Calculated properties

Q: What does PBEsol give for 2H-CoAgO2?
A: The calculated band gap is 0.3 eV.

In the lab, SnO (P4/nmm) shows a band gap of 0.7 eV.
Task: estimate the HSE06@PBE result for SnO (Cmc2_1).
Answer: calculated band gap 2.1 eV

Q: What does WC give for a 2D sheet of BiSbSeTe2 (+1.5% biaxial strain in its plane)?
A: The calculated band gap is 0.7 eV.

Q: What does PBEsol give for NbTaTiN3 (Pmm2) (-2% uniaxial strain along [001])?
A: The calculated band gap is 0.0 eV.

Task: estimate the vdW-DF-cx result for Al3NPAs (P3m1) (+1.5% uniaxial strain along [0001], other dimensions held).
Answer: calculated band gap 0.0 eV

Q: What does HSEsol give for AlGaSc2O6 (Cm) (on the lattice of In2GaAlO6)?
A: The calculated band gap is 5.1 eV.

Task: estimate the PBE result for Mo5W3N8 (P-3m1).
Answer: calculated band gap 0.0 eV

When Mo2S3Se (alloy, P63/mmc) is measured, the optical gap is 1.79 eV (1 layer, photoluminescence).
Task: estimate the GFN1-xTB (tight binding) result for Mo2S3Se (P3m1) (+1.5% uniaxial strain along [1-100]) (remark: doubtful: it relaxed to a cell whose proportions differ from the given one's by over 8%).
Answer: calculated band gap 0.7 eV

Q: What does PBE0@PBE give for ZnCdMg6O8 (C2/m) (+2.25% uniaxial strain along [100])?
A: The calculated band gap is 4.7 eV.

Task: estimate the PBEsol+D3 result for GaInSe2 (P-6m2).
Answer: calculated band gap 0.4 eV

When MoSSe (Janus 1H monolayer, P3m1) is measured, the optical gap is 1.75 eV (monolayer, 77 K, photoluminescence).
Q: What does LDA give for MoSSe (P-6m2) (+1.6% biaxial strain in the (0001) plane)?
A: The calculated band gap is 0.3 eV.

Task: estimate the HSEsol result for SnHgPb3S5 (I4mm).
Answer: calculated band gap 0.0 eV

Q: What does PBEsol give for GeSiO4 (F-43m)?
A: The calculated band gap is 4.1 eV.

Q: What does PBE0@PBE give for Zn2Mg2SSe3 (P3m1) (+1% biaxial strain in the (0001) plane, other dimensions held)?
A: The calculated band gap is 3.6 eV.

Task: estimate the LDA result for GeF2 (P2_12_12_1) (-3% biaxial strain in the (100) plane).
Answer: calculated band gap 4.0 eV

Q: What does PBE+D3(BJ) give for GaInSeTe (P3m1)?
A: The calculated band gap is 0.3 eV.